Within LDA, Heusler Co2FeGe (space group Fm-3m) is found to have a cell volume per atom of 10.8 Å³/atom.

Within r2SCANh, Ba4Ru3O10 (space group Cmce) is found to have a cell volume per atom of 14.7 Å³/atom.

phenakite-type BeF4Li2 was studied in PET-OMATPES (a learned potential that was trained on r2SCAN), at its own relaxed structure and not DFT's, where its cell volume per atom equals 10.6 Å³/atom. Experimentally, it has a volume of 10.82 Å³/atom (diffraction).

Within AM05, orthorhombic CoHoO3 (space group Pnma) is found to have a cell volume per atom of 10.0 Å³/atom. Experimentally, it has a volume of 10.27 Å³/atom (diffraction).

cubic GdIn3 (space group Pm-3m) was studied in revPBE, where its cell volume per atom equals 26.3 Å³/atom.

Ba4Ga4SnSe12 (space group P-421c) was studied in r2SCANh, where its cell volume per atom equals 29.5 Å³/atom. When Ba4Ga4SnSe12 (P-421c) is measured, the volume is 28.69 Å³/atom (153 K, diffraction).

Within r2SCAN+D3, triclinic Nb2S11Tl4 (space group P-1) is found to have a cell volume per atom of 25.5 Å³/atom. Experiment gives it a volume of 25.44 Å³/atom (diffraction).

Within MS2, hexagonal WC (space group P-6m2) is found to have a cell volume per atom of 10.3 Å³/atom. Experiment gives it a volume of 10.38 Å³/atom (300 K, diffraction).

smithsonite (CO3Zn) was studied in PET-OMATPES (a learned potential that was trained on r2SCAN), at its own relaxed structure and not DFT's, where its cell volume per atom equals 9.3 Å³/atom. Measurements on CO3Zn (R-3c) find a volume of 9.39 Å³/atom (diffraction).

Within PBEsol, orthorhombic Ga2GeS6Sn (space group Fdd2) is found to have a cell volume per atom of 23.5 Å³/atom. Experimentally, Ga2GeS6Sn (Fdd2) has a volume of 23.79 Å³/atom (298 K, diffraction).

Within revPBE+D3, BaFe12O19 (space group P63/mmc) (remark: D3 may have made this false) is found to have a cell volume per atom of 10.8 Å³/atom. As measured, BaFe12O19 (P63/mmc) has a volume of 10.75 Å³/atom (diffraction).

Within r²SCAN, green phase BaCuO5Yb2 is found to have a cell volume per atom of 13.2 Å³/atom. Experimentally, it has a volume of 13.28 Å³/atom (diffraction).

α-As2Cd3 (space group I4_1/acd) was studied in RPBE, where its cell volume per atom equals 28.1 Å³/atom. In experiments on it, the volume is 25.36 Å³/atom (100 K, diffraction).

rutile-type CrO2 was studied in HSE06, where its cell volume per atom equals 9.3 Å³/atom. When it is measured, the volume is 9.50 Å³/atom (diffraction).

orthorhombic PdSe2 was studied in vdW-DF-cx, where its cell volume per atom equals 19.7 Å³/atom. In experiments on it, the volume is 21.20 Å³/atom (diffraction).

Within revTPSS, D03 Fe3Ga is found to have a cell volume per atom of 11.4 Å³/atom. In experiments on Fe3Ga (Pm-3m), the volume is 12.67 Å³/atom (diffraction).